formula  symmetry  theory  bulk modulus [GPa]  lab value
omega-Ti  -  DFT-r2SCAN  118  bulk modulus = 107 GPa (equation of state from high pressure-temperature diffraction)
zinc blende Sn<sub>0.5</sub>Ge<sub>0.5</sub>  -  DFT-PBEsol  47  -
ordered Cs<sub>0.5</sub>Rb<sub>0.5</sub>F  P4/mmm, no. 123  DFT-PBEsol  33  -
Si<sub>2</sub>TiW  R-3m, no. 166  PET-OMat-S (machine-learned potential)  136  -
CoNi<sub>2</sub>Pd  I4/mmm, no. 139  SevenNet-0 (machine-learned potential)  198  -
Cs4HfGeCl12  R-3m  PET-OMat-S (machine-learned potential)  9  -
Al<sub>2</sub>LaO<sub>6</sub>Y  R3, no. 146  MACE-MPA-0 (machine-learned potential)  153  -
trigonal Te  P3221  DFT-PBE  23  bulk modulus = 23 GPa (298 K)
ordered Si<sub>0.5</sub>Sn<sub>0.5</sub>  R-3m, no. 166  PET-MAD-S 1.6 (machine-learned potential)  57  -
CuPt-ordered In<sub>0.5</sub>Ga<sub>0.5</sub>As  R3m, no. 160  DFT-PBEsol  60  -
Al<sub>3</sub>AsP<sub>2</sub>  Imm2, no. 44  DFT (LDA)  85  -
ordered InP<sub>0.25</sub>As<sub>0.75</sub>  R3m, no. 160  DFT-PBE  51  -